Simulation summary

orthorhombic FeCoNi₆ (Cmcm, no. 63), ε_biax = +1% in the (010) plane, all other strains zero
functional: DFT (PBEsol)
total magnetic moment per atom: 1.05 μB/atom

trigonal GaBiSe₂Te (P3m1, no. 156), biaxially strained by -0.8% in the (0001) plane
functional: mBEEF
calculated Eg: 0.00 eV

cubic WNi₃ (Pm-3n, no. 223)
functional: r2SCAN meta-GGA
heat of formation: -0.02 eV atom⁻¹

orthorhombic MgHg₂ZnTe₄ (Pmm2, no. 25)
functional: DFT (PBEsol)
hole effective mass (harmonic mean over directions): 0.083 m_0
VRH shear modulus G: 15.08 GPa
E_VRH: 40.41 GPa
ν (Hill average): 0.340
longitudinal wave velocity of the polycrystalline aggregate: 3.118 km/s

tetragonal FeCuGa₂ (P4/mmm, no. 123), uniaxial [001] strain of -2.4%
functional: SevenNet-0 (machine-learned potential)
atomic volume: 12.9 Å^3/atom

monoclinic KCN (Cc, no. 9), P = 0.5 GPa
functional: HSE06 hybrid DFT
calculated Eg: 6.88 eV

trigonal V₂Pt₃S₄Se₆ (P3m1, no. 156), biaxially strained by -0.75% in the (0001) plane
functional: r2SCAN+D3(BJ)
atomic volume: 20.0 Å^3/atom

Li2Sn3PbTe6 (C2/m)
functional: DFT (PBEsol)
atomic volume: 28.7 Å^3/atom

LaPd5 (F-43m)
functional: DFT (PBEsol)
atomic volume: 17.5 Å^3/atom
experimental value: LaPd5 (P6/mmm): volume = 17.97 Å³/atom (diffraction)

PbHfS3 (R3c), -0.8% biaxial strain in the (0001) plane
functional: HSE06 hybrid DFT
electron effective mass m*: 0.41 m_0

Cr2TiW2N5 (P-6m2), P-6m2 order with 0% unlike pairs
functional: r2SCAN meta-GGA
remark: doubtful: it includes the strain energy of another functional's geometry
heat of formation: -0.63 eV atom⁻¹

tetragonal Y₂S₂Te (I4/mmm, no. 139)
functional: PET-OMAD-S (machine-learned potential)
remark: doubtful: the cell is unstable against strain in DFT
elastic tensor component C11: 71.10 GPa
elastic tensor component C12: 46.52 GPa
elastic tensor component C13: 19.73 GPa
elastic tensor component C33: 90.88 GPa
elastic tensor component C44: -23.48 GPa

hexagonal CsRbLa₂O₄ (P-6m2, no. 187), uniaxial [1-100] strain of -2%
functional: HSE06 hybrid DFT
calculated Eg: 4.37 eV

tetragonal Mg₂CuScSe₄ (I-4, no. 82), P = 6 GPa
functional: r2SCAN meta-GGA
remark: doubtful
hole effective mass (harmonic mean over directions): 1.718 m_0

oxammite (C₂H₁₀N₂O₅), biaxially strained by +2.4% in the (100) plane
functional: rVV10
atomic volume: 8.3 Å^3/atom
experimental value: unstrained C2H10N2O5 (P21212): volume = 8.27 Å³/atom (diffraction)

orthorhombic YInHf₂O₇ (Imma, no. 74)
functional: SevenNet-l3i5 (machine-learned potential)
atomic volume: 13.1 Å^3/atom

NaHg (Cmcm), at 2 GPa
functional: optB88-vdW
calculated Eg: 0.00 eV

AgLiIn2Te4 (Fmm2)
functional: revM06
calculated Eg: 2.74 eV

monoclinic Nb₁₂WO₃₃, biaxially strained by -0.5% in the (100) plane
functional: RS-DDH
calculated direct band gap: 3.912 eV

BaAuSn3 (I4mm), -3% biaxial strain in the (001) plane
functional: r2SCAN meta-GGA
DOS within ~0.2 eV of EF: 0.203 states/eV per atom
strain energy per atom: 14.65 meV per atom
average in-plane stress (tensile positive): -2.882 GPa

tetragonal U₂N₂Te (I4/mmm, no. 139), shear strain of +3.6% between the [100] and [001] directions
functional: r2SCAN meta-GGA
total magnetic moment per atom: 0.80 μB/atom

UAu2Si2 (I4/mmm)
functional: HSE06 hybrid DFT
atomic volume: 18.8 Å^3/atom

ZnAs2Te (R3m)
functional: HSE06+D3
calculated Eg: 0.86 eV

monoclinic Al₇P₆Sb (Cm, no. 8), uniaxial [010] strain of +1.5%
functional: DFT-LDA
calculated direct band gap: 0.640 eV